Computed values

Calculations on rhombohedral CoNi2Al4 (R-3m) with rev-vdW-DF2 yield a calculated energy gap of 0.00 eV. When KCuHfS3 (Cmcm) is measured, the optical gap is 1.7 eV (roughly, at an unstated temperature, by diffuse reflectance, on a powder). With RS-DDH, we obtain for orthorhombic KCuHfS3 (Cmcm) a calculated maximum gap around the Fermi energy of 1.807 eV and a calculated energy gap between occupied and unoccupied states of 1.807 eV. Calculations on a neutral rhodium-site vacancy (V_Rh) in tetragonal YZnRhGe2 (I-4m2) (25-atom cell, from the pure elements) with DFT-HSE06 (remark: doubtful: it includes the strain energy of another functional's geometry) yield a formation enthalpy of 1.84 eV. Calculations on neutral yttrium on the lanthanum site (Y_La) in trigonal La2YO3 (P-3m1) (24-atom cell) with DFT-PBEsol yield a mean density of states in a window of roughly ±0.4 eV centred on EF of 0.416 states/eV per atom.